DFT results

PBEsol+D3(BJ) run on Al3GaAs4 [Pm], applied [001]–[100] shear of +2.25% finished: mean electron effective mass = 0.10 electron masses
rev-vdW-DF2 run on CdSn3S4 [C2/m] (remark: doubtful: the gap is so narrow that the bands may be inverted) finished: mean electron effective mass = 0.58 electron masses
GGA-PBE run on Al2MnTe4 [Fmm2], -2.4% biaxial strain parallel to (001) finished: mean electron effective mass = 0.60 electron masses
GGA-PBEsol run on Li2TaNbO6 [R-3] finished: mean electron effective mass = 0.61 electron masses
GGA-PBEsol run on ZnCd3Te2Se2 [Amm2], under uniaxial strain of -3.6% in the [001] direction finished: mean electron effective mass = 0.06 electron masses
GGA-PBEsol run on Zn5Se2Te3 [R3m] finished: mean electron effective mass = 0.09 electron masses
LDA run on orthorhombic Ti2La2O7 [Cmc2_1] finished: mean electron effective mass = 1.47 electron masses
GGA-PBE run on Zn8S4Te3Se [P3m1] finished: mean electron effective mass = 0.12 electron masses
GGA-PBEsol run on GaCuCs2Cl6 [P-3m1] finished: mean electron effective mass = 0.85 electron masses
GGA-PBE run on Sr2LaRuO6 [R-3], +3% biaxial strain in the (11-20) plane, other dimensions held (remark: doubtful) finished: mean electron effective mass = 0.86 electron masses
r2SCAN+D3(BJ) run on Li2TeO3 [Cmm2] finished: mean electron effective mass = 0.81 electron masses
PBE+D3 run on GaInP2 [Cm], at 2 gigapascals finished: mean electron effective mass = 0.09 electron masses [lab value: GaInP2 (alloy, F-43m): electron mass = 0.092 m_e (film, optically detected cyclotron resonance)]